First-principles data

Ga2AlB3As6 (Cm)
functional: PBE0-1/3
calculated largest energy gap near the Fermi level: 2.316 eV
calculated E_LUMO − E_HOMO: 2.316 eV

RaCa2Sb2 (P-3m1)
functional: r2SCAN
calculated largest energy gap near the Fermi level: 1.644 eV
calculated E_LUMO − E_HOMO: 1.644 eV

Zn2MgS2Se (No. 8), magnesium-site calcium, 1 in every 6 substituted
functional: PBEsol
calculated largest energy gap near the Fermi level: 2.035 eV
calculated E_LUMO − E_HOMO: 2.035 eV

ordered Hg0.25Zn0.75S (No. 6), neutral sulfur self-interstitial, supercell size: 32 atoms
functional: Hartree-Fock+SOC
calculated largest energy gap near the Fermi level: 8.568 eV
calculated E_LUMO − E_HOMO: 8.568 eV

orthorhombic FeSi2, iron-site cobalt (site 2 of 2), 1 in every 8 substituted
functional: PBEsol
calculated largest energy gap near the Fermi level: 0.550 eV
calculated E_LUMO − E_HOMO: 0.000 eV
measured: undoped FeSi2 (Cmce): band gap 0.87 eV (direct, optical absorption)

InAl3As2Sb2 (P-4m2), P substituting for Sb, 1 in 8
functional: HSE06
calculated largest energy gap near the Fermi level: 1.545 eV
calculated E_LUMO − E_HOMO: 1.545 eV

NaC4N3 (P-1), P substituting for N (site 1 of 3), 1 in 18
functional: HSE06
calculated largest energy gap near the Fermi level: 3.592 eV
calculated E_LUMO − E_HOMO: 3.592 eV

Al5Ga2As7 (No. 160), neutral aluminum-on-gallium antisite defect (site 1 of 2), supercell size: 42 atoms
functional: GW (G₀W₀@r²SCAN)
calculated largest energy gap near the Fermi level: 1.903 eV
calculated E_LUMO − E_HOMO: 1.903 eV

CaMgSbI, Bi substituting for Ca in a sheet, 1 in 8
functional: sX-LDA
calculated largest energy gap near the Fermi level: 1.122 eV
calculated E_LUMO − E_HOMO: 0.000 eV

CaCsCO3F (No. 189), carbon-site boron (site 2 of 2), 1 in every 6 substituted
functional: r²SCANh
calculated largest energy gap near the Fermi level: 5.403 eV
calculated E_LUMO − E_HOMO: 0.466 eV
net μ_spin per cell: 1 μB
highest spin moment of any atom: 0.258 μB

WSrO4 (No. 15), tungsten-site silicon, 1 in every 4 substituted
functional: PBEsol
remark: doubtful: it relaxed to a cell whose proportions differ from the given one's by over 8%
calculated largest energy gap near the Fermi level: 3.864 eV
calculated E_LUMO − E_HOMO: 0.118 eV

Sr2H3NO6 (P-62m), P substituting for N, 25% P
functional: sX-LDA
calculated largest energy gap near the Fermi level: 4.627 eV
calculated E_LUMO − E_HOMO: 4.627 eV

Al5InAs6 (No. 5), indium-site magnesium, 1 in every 4 substituted
functional: LDA
calculated largest energy gap near the Fermi level: 1.347 eV
calculated E_LUMO − E_HOMO: 0.000 eV

Ga2Te5 (No. 12)
functional: HSE06+D3(BJ)
calculated largest energy gap near the Fermi level: 0.841 eV
calculated E_LUMO − E_HOMO: 0.841 eV
measured: Ga2Te5 (I4/m): smallest direct gap 1.36 eV (film, optical absorption corrected for scattering)

In2Si2O7 (Fd-3m), Pb substituting for Si, 1 in 8
functional: HSE06
calculated largest energy gap near the Fermi level: 3.278 eV
calculated E_LUMO − E_HOMO: 3.278 eV

ordered Cd0.5Zn0.5S0.5Se0.5 (No. 31), selenium-site arsenic, 1 in every 8 substituted
functional: r2SCAN
calculated largest energy gap near the Fermi level: 1.494 eV
calculated E_LUMO − E_HOMO: 0.000 eV
measured: Cd0.5Zn0.5S0.5Se0.5 (wurtzite, P63mc): band gap 2.45 eV (film, 300 K, optical transmission)

SnPbSr2O6 (No. 14)
functional: GW (G₀W₀@PBEsol)
calculated largest energy gap near the Fermi level: 2.063 eV
calculated E_LUMO − E_HOMO: 2.063 eV

AlB3P4 (No. 160)
functional: HSE06
calculated largest energy gap near the Fermi level: 0.562 eV
calculated E_LUMO − E_HOMO: 0.562 eV

ordered Mg0.125Cd0.125Zn0.75O (No. 6), neutral missing oxygen atom (site 1 of 8), supercell size: 32 atoms
functional: HSE06
calculated largest energy gap near the Fermi level: 2.298 eV
calculated E_LUMO − E_HOMO: 2.298 eV

ordered Mg0.5Cd0.5Se0.25Te0.75 (No. 5), neutral missing magnesium atom (next to 1 Se and 3 Te), supercell size: 32 atoms
functional: HSE06
remark: doubtful: a hybrid seldom loses a moment, so this one has probably kept a false state from its start
calculated largest energy gap near the Fermi level: 1.812 eV
calculated E_LUMO − E_HOMO: 0.000 eV
net μ_spin per cell: 0.000 μB
highest spin moment of any atom: 0.065 μB

MoLiRbO4 (No. 9), lithium-site zinc, 1 in every 4 substituted
functional: HSE06
calculated largest energy gap near the Fermi level: 3.831 eV
calculated E_LUMO − E_HOMO: 1.540 eV
net μ_spin per cell: 1 μB
highest spin moment of any atom: 0.476 μB

Ba2BO3Br (No. 164), boron-site aluminum, 1 in every 6 substituted
functional: TM
calculated largest energy gap near the Fermi level: 3.208 eV
calculated E_LUMO − E_HOMO: 3.208 eV

CrInS3, sulfur-site chlorine (next to 1 Cr and 2 In) in a sheet, 1 in every 12 substituted
functional: vdW-DF-C09
remark: doubtful
calculated largest energy gap near the Fermi level: 0.379 eV

Sr3Li4Si2N6 (No. 12), neutral missing silicon atom, supercell size: 45 atoms
functional: HSE06
calculated largest energy gap near the Fermi level: 0.914 eV
calculated E_LUMO − E_HOMO: 0.000 eV
net μ_spin per cell: 4 μB
highest spin moment of any atom: 0.741 μB